Calculations on V2O [C222] with PET-MAD-S 1.6 (machine-learned potential) yield a V/N of 11.0 A^3/atom.

Calculations on Ga₃P₂As [#119] with PBE yield a V/N of 21.7 A^3/atom.

Calculations on Ba [Im-3m] with PBEsol yield a V/N of 58.4 A^3/atom. As measured, it has a volume of 62.50 Å³/atom (5 K, diffraction).

Calculations on HgCd₂S₂Se [#156] (-0.8% (0001) biaxial strain) with PBEsol yield a V/N of 25.8 A^3/atom.

With PBEsol, we obtain for Pd₃AuSn₂ [#164] (uniaxially strained by -2% along [11̄00]) a V/N of 16.9 A^3/atom.

Calculations on WGeO₄ [#166] with PBEsol yield a V/N of 28.1 A^3/atom.

Calculations on ordered Ga₀.₅Al₀.₅P [#160] with MACE-MPA-0 (machine-learned potential) yield a V/N of 20.8 A^3/atom.

With PBEsol, we obtain for TiVSi₄ [#38] (-1.2% (010) biaxial strain) a V/N of 13.1 A^3/atom.